Compound, Space group, Case, Functional, Cell volume per atom [Å³/atom], experimental value
BiSc₂NaO₆, "R3, No. 146", under 16 GPa pressure, DFT (r2SCAN), 11.5, -
Ti4C2SSe, P-6m2, -, vdW-DF2, 13.9, -
RhZrZn, "P4/nmm, No. 129", -, hybrid DFT (HSE06), 16.4, -
rocksalt ScP, -, -, TM, 18.5, volume = 18.74 Å³/atom (diffraction)
SnHf₂Se₄Te₂, "C2/m, No. 12", -, HSE06+D3(BJ), 26.0, -
LaCoAl5, P4/mmm, at 3 GPa, MACE-MPA-0 (machine-learned potential), 17.8, -
Zn₆Se₂Te₃S, "P1, No. 1", -, DFT-PBEsol, 24.4, -
In2STe2, I41md, -, AM05, 40.9, -